formula  symmetry  case  theory  remark  result  experimental value
rocksalt CaTe  -  under biaxial strain of -2.4% in the (001) plane  PBEsol0  -  theoretical minimum direct band gap 4.029 eV  -
Au2Ag5  C2/m  -  AM05  -  density of states within about 0.2 eV of the Fermi energy 0.264 states/eV per atom  -
YNaS2  R-3m, #166  -  hybrid DFT (HSE06)  -  theoretical bandgap energy 3.27 eV  YNaS2 (R-3m): optical gap = 4.01 eV (at room temperature, from photoluminescence excitation spectra, on an Eu-doped single crystal)
Al4GaP5  I-4, #82  under biaxial strain of +1% in the (110) plane  DFT (r2SCAN)  without LO-TO splitting  highest-frequency Γ mode without LO–TO splitting 436 1/cm  -
BiAuSrBa  F-43m, #216  -  DFT-PBEsol  without LO-TO splitting  highest-frequency Γ mode without LO–TO splitting 102 1/cm  -
MoNb5  Cmmm, #65  -  DFT-PBEsol  without LO-TO splitting  highest-frequency Γ mode without LO–TO splitting 236 1/cm  -
AlIn2NSb2  P3m1, #156  -  PET-OMat-S (machine-learned potential)  without LO-TO splitting  highest-frequency Γ mode without LO–TO splitting 655 1/cm  -
InLiCs2F6  P-3m1, #164  -  DFT-PBEsol  -  cell volume per atom 18.2 Å³/atom  -
chalcopyrite CuBSe2  I-42d  -1.5% biaxial strain in the (100) plane  HISS+SOC  -  theoretical minimum direct band gap 2.592 eV; strain-induced change in total energy 3.885 meV atom⁻¹; average in-plane normal stress (+ tensile, − compressive) -2.499 GPa  -
Au2Al2SeS3  Cm  -  DFT-PBEsol  -  Hill-averaged shear modulus G_H 11.70 GPa; VRH Young's modulus 31.36 GPa; Poisson's ratio (Voigt–Reuss–Hill average) 0.340; longitudinal wave velocity of the polycrystalline aggregate 2.941 km/s; transverse elastic wave velocity in the polycrystal 1.447 km/s  -
Sn2Hf2O  P-3m1, #164  -  hybrid DFT (HSE06)  -  formation energy from the elements -0.85 eV per atom  -
InCuGeS4  I-4, #82  (100) plane strained biaxially by +3%, remaining dimensions unchanged  hybrid DFT (HSE06)  -  theoretical bandgap energy 2.17 eV  -
Sn2ZrS5Se  P3m1, #156  -  r2SCAN+D3(BJ)  without LO-TO splitting  highest-frequency Γ mode without LO–TO splitting 354 1/cm  -
NbHfZr2Se8  C2/m, #12  under biaxial strain of -1% in the (100) plane  optPBE-vdW  -  density of states within about 0.4 eV of the Fermi energy 0.360 states/eV per atom; strain-induced change in total energy 1.317 meV atom⁻¹; average in-plane normal stress (+ tensile, − compressive) -0.795 GPa  -
CH3Cl  Cmc2_1, #36  under 1.5 GPa  r2SCAN+D3(BJ)  -  cell volume per atom 10.2 Å³/atom  -
Hf6C  P-31m, #162  -  hybrid DFT (HSE06)  -  density of states within about 0.4 eV of the Fermi energy 0.487 states/eV per atom  -